Computed values

With OFR2, we obtain for chalcopyrite silver aluminum sulfide (pressurized to 1.5 GPa) an atomic volume of 20.4 Å3/atom. Experiment gives AgAlS2 (I-42d) at ambient pressure a volume of 20.80 Å³/atom (diffraction).
With PET-MAD-S 1.6 (machine-learned potential), we obtain for rhombohedral Hf2NbN2 (R3m, no. 160) an atomic volume of 13.3 Å3/atom.
With GGA-PBEsol, we obtain for Mo3B2 (P4/mbm) an atomic volume of 11.2 Å3/atom.
Calculations on tetragonal Cu2InCoSe4 (I-42m, no. 121) with HSE12 yield an atomic volume of 23.1 Å3/atom.
With HSE, we obtain for monoclinic SnGe2Si6C (Cm, no. 8) an atomic volume of 19.7 Å3/atom.
With TM, we obtain for cubic dicalcium stannide (-2% uniaxial deformation along [001]) an atomic volume of 34.7 Å3/atom.
With optB86b-vdW, we obtain for tetragonal Mg5InGa (P4/mmm, no. 123) an atomic volume of 22.5 Å3/atom.
Calculations on orthorhombic Mo3AlGa2Sb3 (Fmm2, no. 42) with GGA-PBEsol yield an atomic volume of 16.9 Å3/atom.
Calculations on tetragonal PdAuIn4 (P4/mmm, no. 123) with GGA-PBEsol yield an atomic volume of 22.3 Å3/atom.
With GGA-PBEsol, we obtain for orthorhombic Na4CsI5 (Immm, no. 71) an atomic volume of 37.9 Å3/atom.
Calculations on orthorhombic Cs4Cd2SnSi (Amm2, no. 38) with LC-ωPBE+SOC yield an atomic volume of 43.0 Å3/atom.
Calculations on orthorhombic perovskite lanthanum yttrium oxide with PET-MAD-S 1.6 (machine-learned potential) yield an atomic volume of 15.3 Å3/atom.
Calculations on monoclinic MgZnHg4Se4Te2 (Cm, no. 8) with r²SCAN yield an atomic volume of 29.6 Å3/atom.
Calculations on triclinic calcium pyrovanadate (P-1, no. 2) (+3% uniaxial deformation along [010]) with r²SCAN yield an atomic volume of 13.4 Å3/atom.
Calculations on monoclinic Ga2SbS (C2/m, no. 12) with HISS yield an atomic volume of 20.5 Å3/atom.
Calculations on tetragonal PbHg2MgS4 (I-4, no. 82) with r²SCAN yield an atomic volume of 27.2 Å3/atom.